Computed values

Sc2InN3 (I4/mmm, no. 139), uniaxial strain ε = +2.4% along [001]; PBEsol on HSE06 bands+SOC; isotropic average of the electron mobility at T = 300 K 275.9 cm²/Vs; electron mobility along the stress direction at 300 K 0.119 cm²/Vs; average electron mobility perpendicular to the stress at 300 K 413.7 cm²/Vs; hole mobility at 300 K averaged over x, y and z 140.9 cm²/Vs; μ_h along the stress axis at 300 K 0.529 cm²/Vs; average hole mobility perpendicular to the stress at 300 K 211.0 cm²/Vs
gamma-TiAl (P4/mmm, no. 123), (001) in-plane biaxial strain of -3%; EAM (force field) (remark: without LO-TO splitting); top zone-centre optical mode 419 cm^-1
sphalerite ZnSe, P = 0.5 GPa; GLLB-SC; reciprocal of the direction-averaged inverse hole effective mass 0.275 m₀; vs measured: ZnSe (zincblende, F-43m) at ambient pressure: hole mass = 0.6 m_e (300 K)
Ag3In (P-3m1, no. 164); optB86b-vdW; density of states N(E) averaged over approximately E_F ± 0.2 eV 0.302 states/eV per atom; mean Fermi speed 10.87 10⁵ m/s
Li2CN2 (I4/mmm, no. 139), uniaxial strain ε = +1% along [001]; PET-OMAD-S (machine-learned potential); volume 11.6 Å3/atom; vs measured: unstrained Li2CN2 (I4/mmm): volume = 11.78 Å³/atom (diffraction)
β-Sn; r²SCAN; density of states N(E) averaged over approximately E_F ± 0.2 eV 0.440 states/eV per atom; mean Fermi speed 13.45 10⁵ m/s; Voigt–Reuss–Hill shear modulus 24.42 GPa; polycrystalline Young's modulus (Hill) 63.92 GPa; stiffness matrix element C11 81.36 GPa; stiffness matrix element C12 51.16 GPa; vs measured: shear modulus = 20.4 GPa (tetragonal, polycrystal), Young's modulus = 50 GPa, C11 = 73.5 GPa (tetragonal, single crystal, 298 K, adiabatic), C12 = 58.5 GPa (β, 301 K)
CsSnAs (P6_3mc, no. 186); PBE0@PBE (remark: doubtful: the step to a band edge, which was taken from another method's bands, may not hold here); computed direct band gap 0.857 eV
beta-Li3Sb; GGA-PBEsol (remark: without LO-TO splitting); top zone-centre optical mode 344 cm^-1
SnIn2 (Fm-3m); GGA-PBEsol; v_L (polycrystal) 2.812 km/s; shear sound speed (polycrystalline) 1.106 km/s; elastic-constant Debye temperature T_D 120.2 K
body-centered cubic V; r²SCAN (remark: doubtful); λ 2.124; electronic mean free path ℓ at 300 K 1.258 nm; vs measured: electron–phonon coupling constant = 0.6 (empirical, from tunnelling, Tc and specific heat)
pyrite-type MgTe2 (Pa-3, no. 205); GGA-PBEsol; reciprocal of the direction-averaged inverse hole effective mass 0.596 m₀
theta-TaN (P-6m2, no. 187); rev-vdW-DF2; heat of formation -1.34 eV/atom; vs measured: TaN (phase not stated): formation enthalpy = -58.2 kcal/mol (298 K)
ZrPtGe (F-43m, no. 216), (111) in-plane biaxial strain of +1%; GGA-PBEsol; bulk modulus K 151 GPa
beta-SiC, uniaxial strain ε = +0.8% along [110]; GGA-PBEsol; reciprocal of the direction-averaged inverse hole effective mass 0.488 m₀; strain energy per atom 0.774 meV/atom; tension-positive uniaxial stress 3.560 GPa; vs measured: unstrained SiC (3C, F-43m): hole mass = 0.45 m_e
ZrNbSi (P3m1, no. 156); r²SCAN; bulk modulus K 123 GPa
full-Heusler TiNi2Sn; r²SCAN; volume 14.0 Å3/atom; vs measured: volume = 14.11 Å³/atom (diffraction)